{"formula": "monoclinic Ru3CdBa4O12", "sg": "#12", "xc": "DFT-HSE06", "computed min. direct gap [eV]": 1.78}
{"formula": "Tl2OsO2F4", "sg": "C2/m", "xc": "DFT-HSE06", "computed min. direct gap [eV]": 2.87, "computed band-gap energy (incl. SOC) [eV]": 2.71, "computed direct gap Eg,dir with spin-orbit coupling included [eV]": 2.82}
{"formula": "tetragonal RhMgLiF6", "sg": "#102", "xc": "DFT-HSE06", "computed min. direct gap [eV]": 4.54, "computed band-gap energy (incl. SOC) [eV]": 4.46}
{"formula": "monoclinic Hf3O3N2", "sg": "#8", "xc": "DFT-HSE06", "computed min. direct gap [eV]": 4.64, "computed band-gap energy (incl. SOC) [eV]": 4.38, "computed direct gap Eg,dir with spin-orbit coupling included [eV]": 4.59}
{"formula": "monoclinic V2ZrBa3O9", "sg": "#5", "xc": "DFT-HSE06", "computed min. direct gap [eV]": 2.56}
{"formula": "Li2AgRhBr6", "sg": "R3", "xc": "DFT-HSE06", "computed min. direct gap [eV]": 2.54, "computed band-gap energy (incl. SOC) [eV]": 2.40}
{"formula": "Pb2ZnO2I2", "sg": "C2/m", "xc": "DFT-HSE06", "computed min. direct gap [eV]": 3.23, "computed band-gap energy (incl. SOC) [eV]": 2.77, "computed direct gap Eg,dir with spin-orbit coupling included [eV]": 2.80}
{"formula": "monoclinic Hg3SeS2", "sg": "#9", "xc": "GW (G₀W₀@HSE06)", "computed min. direct gap [eV]": 0.24, "Z factor at the valence band edge": 0.73, "quasiparticle residue at the bottom of the conduction band": 0.76}
{"formula": "Ba3LaRuIrO9", "sg": "P63mc", "xc": "DFT-HSE06", "computed min. direct gap [eV]": 1.40}
{"formula": "orthorhombic YbGdSe3", "sg": "#63", "xc": "DFT-HSE06", "computed min. direct gap [eV]": 1.09}
{"formula": "orthorhombic ScGdS3", "sg": "#62", "xc": "DFT-HSE06", "computed min. direct gap [eV]": 2.90, "expt.": "band gap = 2.1 eV (optical band gap)"}
{"formula": "monoclinic PtSr2LiO6", "sg": "#14", "xc": "DFT-HSE06", "computed min. direct gap [eV]": 0.64}
{"formula": "SrZnOS", "sg": "Pca21", "xc": "DFT-HSE06", "computed min. direct gap [eV]": 3.50, "computed band-gap energy (incl. SOC) [eV]": 3.49}
{"formula": "triclinic YPSe3S", "sg": "#2", "xc": "DFT-HSE06", "computed min. direct gap [eV]": 2.43, "computed band-gap energy (incl. SOC) [eV]": 2.34}
{"formula": "tetragonal FeNa4H6", "sg": "#128", "xc": "DFT-r2SCAN", "computed min. direct gap [eV]": 1.70}
{"formula": "tetragonal Nb4Sr2Li2O13", "sg": "#139", "xc": "DFT-r2SCAN", "computed min. direct gap [eV]": 2.57}